According to HSE, Ca2ZnN2 [I4/mmm] (on the lattice of Sr2ZnN2) has a calculated smallest direct gap of 1.809 eV. In the lab, unstrained Ca2ZnN2 (crystalline Ca2ZnN2, I4/mmm) shows a smallest direct gap of 1.9 eV (powder).